Computed values

[r2SCAN-L] tetragonal Zn2RhSc (I4/mmm): volume per atom = 15.4 Å³ per atom
[PBEsol] cubic FeNbAs (F-43m): volume per atom = 14.9 Å³ per atom
[MS0] tetragonal In3SbAs2 (I-4m2): volume per atom = 30.6 Å³ per atom
[HSE06+D3(BJ)] bismuthinite (bismuth sulphide), uniaxial strain ∥ [001]: -2.4%: volume per atom = 23.3 Å³ per atom; vs measured: unstrained Bi2S3 (Pnma): volume 25.11 Å³/atom (diffraction)
[PBEsol] orthorhombic distrontium copper trioxide (Sr2CuO3) (Immm): volume per atom = 14.2 Å³ per atom; vs measured: volume 14.54 Å³/atom (diffraction)
[EAM (force field)] tetragonal AlZr6Mg (P4/mmm): volume per atom = 22.4 Å³ per atom
[r2SCAN] trigonal AlB2N3 (P3m1), uniaxial strain ∥ [11-20]: -0.5%: volume per atom = 7.4 Å³ per atom
[PET-MAD-S 1.6 (machine-learned potential)] cubic gallium orthovanadate (GaVO4) (Fd-3m): volume per atom = 11.4 Å³ per atom
[optB88-vdW] tetragonal CuTi2Ge (P4/mmm), +1% isotropic strain within the (001) plane: volume per atom = 15.0 Å³ per atom
[r2SCAN] AuCaBi (F-43m): volume per atom = 27.5 Å³ per atom; vs measured: volume 26.80 Å³/atom (diffraction)
[HSE06] tetragonal ZnZr2Sc (I-4m2): volume per atom = 20.9 Å³ per atom
[LDA] tetragonal rutile tin(IV) oxide, uniaxial strain ∥ [001]: +2.4%: volume per atom = 12.0 Å³ per atom; vs measured: unstrained SnO2 (P42/mnm): volume 11.91 Å³/atom (diffraction)
[HSE06] LaRu2SiAs (I4mm), +1% biaxial strain in the (001) plane: volume per atom = 18.1 Å³ per atom
[r2SCAN+D3(BJ)] tetragonal ZnPd2Zr3 (P4mm): volume per atom = 18.2 Å³ per atom
[HSE06] tetragonal NiPtSi (P4/nmm): volume per atom = 12.5 Å³ per atom
[MACE-MPA-0 (machine-learned potential)] Mg2CdZnSe4 (P-4m2), -1% biaxial strain in the (110) plane: volume per atom = 26.8 Å³ per atom